Within HSE06, BaTlSb (space group P63mc, No. 186) is found to have a calculated minimum direct band gap of 1.457 eV.
The (001) facet of Ta6W5Al (space group Immm, No. 71) (13.6 Å film) was studied in HSE06, where its electronic DOS in a window of about ±0.2 eV centered on the Fermi energy equals 0.569 states/eV per atom.
Within HSE06, a Ni_Zr[0] center in ZrNiInSe3 (space group Cmcm, No. 63) (36-atom cell) is found to have an electronic DOS in a window of about ±0.4 eV centered on the Fermi energy of 0.402 states/eV per atom.
Mg2Cd3Zn3S8 (space group Pm) was studied in r2SCAN+SOC, where its calculated width of the largest electronic gap close to EF equals 2.263 eV and its calculated energy gap between occupied and unoccupied states equals 2.263 eV.
Within r2SCAN, Sc3RuCoAl2Ga2 (space group Pm) is found to have a formation enthalpy of -0.62 eV atom⁻¹.
A 2D form of Sr2CaI6 was studied in HSE06, where its calculated width of the largest electronic gap close to EF equals 5.262 eV and its calculated energy gap between occupied and unoccupied states equals 5.262 eV.
Within TASK, Tl2HgSiTe4 (space group I-42m, No. 121) is found to have a directionally averaged hole effective mass (harmonic mean) of 0.483 m₀.
Within r2SCAN, Y2CuAs2 (space group P63/mmc, No. 194) (remark: doubtful) is found to have an electronic DOS in a window of about ±0.2 eV centered on the Fermi energy of 0.336 states/eV per atom.
Within evGW0@r2SCAN, a V_O[0] center (site 4 of 7) in Mg3CdZn3O7 (space group Cm, No. 8) (28-atom cell) is found to have a calculated width of the largest electronic gap close to EF of 3.281 eV and a calculated energy gap between occupied and unoccupied states of 3.281 eV.
A Nb_Sc center in ScRhZn4 (space group F-43m, No. 216) (1 in 4) was studied in PBEsol+DMFT, where its largest long-lived d-shell local moment in the paramagnetic state equals 1.066 μB and its instantaneous d-shell moment (maximum over sites) equals 2.031 μB.
As measured, KNbO3 (P4mm) has a volume of 12.98 Å³/atom (diffraction). Within mBEEF, rhombohedral perovskite potassium metaniobate is found to have an atomic volume of 13.4 Å^3/atom.
The (101) facet of Sc3Ru2Co (space group P4/mmm, No. 123) (11.9 Å film) was studied in PBEsol, where its surface energy per unit area equals 2.30 J/m^2.